First-principles data

According to GFN1-xTB (tight binding), ordered Ga0.4Al0.6P0.4As0.6 in Imm2, No. 44 has a V/N of 22.2 Å³/atom.

At the PET-MAD-S 1.6 (machine-learned potential) level, Cu3BrI2 in Cm, No. 8 (Imm2 atomic arrangement) shows a V/N of 25.6 Å³/atom.

According to PBE, Sc5AlN6 in C2/m (+2% biaxial strain in the (001) plane) has a V/N of 11.4 Å³/atom.

According to PET-MAD-S 1.6 (machine-learned potential), SnPbSi in Cm, No. 8 has a V/N of 31.8 Å³/atom.

At the PBE level, ZrSiC2 in P63mc, No. 186 shows a V/N of 13.4 Å³/atom.

At the PET-OMat-S (machine-learned potential) level, ordered Mg0.375Cd0.25Zn0.375Se in Cmm2, No. 35 shows a V/N of 26.3 Å³/atom.

At the r²SCAN level, Ru2Rh3CoAl6 in Pmmm (-3% uniaxial strain along [001]) shows a V/N of 12.7 Å³/atom.

According to MACE-MPA-0 (machine-learned potential), ordered NaAgSe0.5Te0.25S0.25 in I4mm, No. 107 (ε_[100] = +0.8%, uniaxial) has a V/N of 22.8 Å³/atom.

According to SevenNet-0 (machine-learned potential), Sr2HfTiO6 in Pmm2 (-1.2% biaxial strain in the (001) plane) has a V/N of 13.3 Å³/atom.

According to PBEsol, CGSe in P63/mmc, No. 194 has a V/N of 22.5 Å³/atom. In experiments on CuGaSe2 (I-42d), the volume is 21.76 Å³/atom (293 K, diffraction).

According to r2SCAN+rVV10, CdI2-type hafnium(IV) selenide (+3% isotropic strain within the (0001) plane) has a V/N of 26.3 Å³/atom.

According to MACE-MPA-0 (machine-learned potential), Ba6SiN2Te in P-6m2 has a V/N of 32.0 Å³/atom.

At the r²SCAN level, HfSiC2 in P3m1, No. 156 (ε_[0001] = +1%, uniaxial) shows a V/N of 13.1 Å³/atom.

According to PBEsol, Al6S7 in P21/m, No. 11 has a V/N of 17.8 Å³/atom.

According to PBEsol, TiVO4 in P-421m (-3% uniaxial strain along [110]) has a V/N of 9.9 Å³/atom.

According to LDA, Li3Ga in Fm-3m, No. 225 has a V/N of 14.9 Å³/atom.